Computed values

CsKCd2Sb2 [P-3m1], Ag substituting for Cd, 1 in 8 by hybrid DFT (HSE06) (remark: doubtful: a missing or small moment may come from starting with too little spin, or none) → calculated widest gap near the Fermi level 0.553 eV, calculated gap between filled and empty levels 0.000 eV, net spin moment of the cell 0.000 μB, largest spin moment on one atom 0.000 μB
As2Te3 [P-1], P substituting for Te (6-fold site), 1 in 21 by HSE06+D3(BJ) → calculated widest gap near the Fermi level 0.585 eV, calculated gap between filled and empty levels 0.000 eV [expt.: undoped As2Te3 (amorphous): optical gap = 0.82 eV (298 K, Tauc extrapolation, quadratic law, optical absorption)]
monoclinic CaTiGeO5 [C2/c, monoclinic] by hybrid DFT (HSE06) → calculated widest gap near the Fermi level 4.479 eV, calculated gap between filled and empty levels 4.479 eV
trigonal SrIr2P2 [P32, trigonal], point defect Fe_Ir (site 1 of 2), 1 out of 18 by M06-SX (remark: doubtful) → calculated widest gap near the Fermi level 0.699 eV, calculated gap between filled and empty levels 0.699 eV
trigonal Pb2Bi2S3Po2 [P-3m1, trigonal], point defect Se_Po, 1 out of 8 by hybrid DFT (HSE06) → calculated widest gap near the Fermi level 0.630 eV, calculated gap between filled and empty levels 0.630 eV
trigonal AgInP2Se6 [P-31c, trigonal] by LC-ωPBE → calculated widest gap near the Fermi level 6.050 eV, calculated gap between filled and empty levels 6.050 eV
cubic Ni2GeO4 [Fd-3m, cubic], point defect Cr_Ni, 1 out of 8 by HISS (remark: doubtful) → calculated widest gap near the Fermi level 1.504 eV
hexagonal SiO2 [P6322, hexagonal] by DD-RSH-CAM → calculated widest gap near the Fermi level 10.95 eV, calculated gap between filled and empty levels 10.95 eV [expt.: SiO2 (amorphous, fused silica): band gap = 9.0 eV (298 K)]
perovskite CaTiO3 [Pnma, orthorhombic] by BEEF-vdW → calculated widest gap near the Fermi level 2.446 eV, calculated gap between filled and empty levels 2.446 eV [expt.: band gap = 3.5 eV (orthorhombic perovskite)]
tetragonal ZrMoO4 [I41/amd, tetragonal] by DFT (PBEsol) (remark: doubtful) → calculated widest gap near the Fermi level 0.737 eV
LiH3N3C3O3Cl [R3m], S substituting for Cl, 1 in 4 by optB88-vdW → calculated widest gap near the Fermi level 2.942 eV, calculated gap between filled and empty levels 0.365 eV
monoclinic Ba3Sc2Bi4 [C2/m, monoclinic], neutral point defect Vac_Bi (6-fold site), periodic cell with 27 atoms by r2SCAN0 (remark: doubtful: the run may have ended in a false, metastable or unconverged electronic or spin state) → calculated widest gap near the Fermi level 1.462 eV, calculated gap between filled and empty levels 1.462 eV, net spin moment of the cell 1 μB, largest spin moment on one atom 0.522 μB